First-principles data

As measured, unstrained HfS2 (P-3m1) has a band gap of 2.0 eV (indirect). According to vdW-DF-C09, hafnium disulfide (R-3m, no. 166) (+0.5% [0001] uniaxial strain) has a theoretical energy gap of 0.68 eV.
According to hybrid DFT (HSE06), La$_2$TeSeO$_6$F$_2$ (P1, no. 1) has a theoretical energy gap of 5.36 eV.
According to optPBE-vdW, ZnCo (Pm-3m, no. 221) has a theoretical energy gap of 0.00 eV.
According to hybrid DFT (HSE06), Ga$_3$La$_2$Y (P4/mmm, no. 123) has a theoretical energy gap of 0.00 eV.
At the hybrid DFT (HSE06) level, RbInSe (Cmcm) (+2% uniaxial strain along [010]) (remark: doubtful: the run may have ended in a false, metastable or unconverged electronic or spin state) shows a theoretical energy gap of 0.39 eV.
Experimentally, Zn0.75Mg0.25S (alloy, P63mc) has a band gap of 3.95 eV (film, 300 K, optical transmission). According to TASK, Zn$_3$MgS$_4$ (P-4m2, no. 115) has a theoretical energy gap of 4.15 eV.
As measured, unstrained VRu (CsCl type, Pm-3m) has a band gap of 0 eV (a metal, no gap). According to r2SCAN+rVV10, B2 VRu (Pm-3m) (+1.5% biaxial strain in the (110) plane) has a theoretical energy gap of 0.00 eV.
At the hybrid DFT (HSE06) level, Ag$_2$ZnLu$_3$Li$_3$ (P-6, no. 174) shows a theoretical energy gap of 0.00 eV.
At the HISS level, CaSn2Pb2S5 (Imm2) shows a theoretical energy gap of 0.86 eV.
At the HISS+SOC level, MgSnAsSb (R3m) shows a theoretical energy gap of 0.70 eV.
In the lab, Si0.5Ge0.5 (alloy, amorphous) shows an optical gap of 1.45 eV (film, hydrogenated a-Si,Ge:H, about 50 at.% Ge, glow discharge, Tauc plot). At the GLLB-SC level, zinc-blende SiGe ((110) biaxial strain, ε = -1%) shows a theoretical energy gap of 0.77 eV.
According to PBEsol+DMFT, VBa$_2$O$_4$ (I4/mmm, no. 139) has a theoretical energy gap of 0.32 eV.
At the DFT (PBEsol) level, NbTaSr$_2$F$_{14}$ (Pm, no. 6) ((001) biaxial strain, ε = -0.75%) shows a theoretical energy gap of 4.90 eV.
At the DFT-LDA level, NiIrMnMo (Pmmm, no. 47) shows a theoretical energy gap of 0.00 eV.
At the DFT (PBEsol) level, Cd4SeTe3 (Pmm2) shows a theoretical energy gap of 0.47 eV.
At the hybrid DFT (HSE06) level, FeMn4 (I4/m) (remark: not the ground state; doubtful) shows a theoretical energy gap of 0.00 eV.
According to evGW0@r2SCAN, SrInGaSnO6 (R3) has a theoretical energy gap of 3.64 eV.
At the TM level, SnAg$_2$BaS$_2$Se$_2$ (C2, no. 5) ((001) biaxial strain, ε = -2%) shows a theoretical energy gap of 0.26 eV.
According to DFT (r2SCAN), Cu3Au-type Pt$_3$Mn ((110) biaxial strain, ε = -0.8%) has a theoretical energy gap of 0.00 eV.
At the TPSS level, MoTa$_4$ (R-3m, no. 166) (+2.25% [11-20] uniaxial strain) shows a theoretical energy gap of 0.00 eV.
According to hybrid DFT (HSE06), aluminum arsenate (F-43m, no. 216) (remark: doubtful: two programs disagree under PBEsol) has a theoretical energy gap of 6.09 eV.
According to PBEsol+DMFT, Fe$_3$Ge (Pm-3m, no. 221) (-3% [111] uniaxial strain) has a theoretical energy gap of 0.00 eV.
At the r2SCAN0 level, NaLaSe2 (R-3m) shows a theoretical energy gap of 3.82 eV.
At the WC level, HgMnMg$_2$Te$_4$ (P3m1, no. 156) (lattice parameters set to Mg$_2$CdHgTe$_4$ values) shows a theoretical energy gap of 0.48 eV.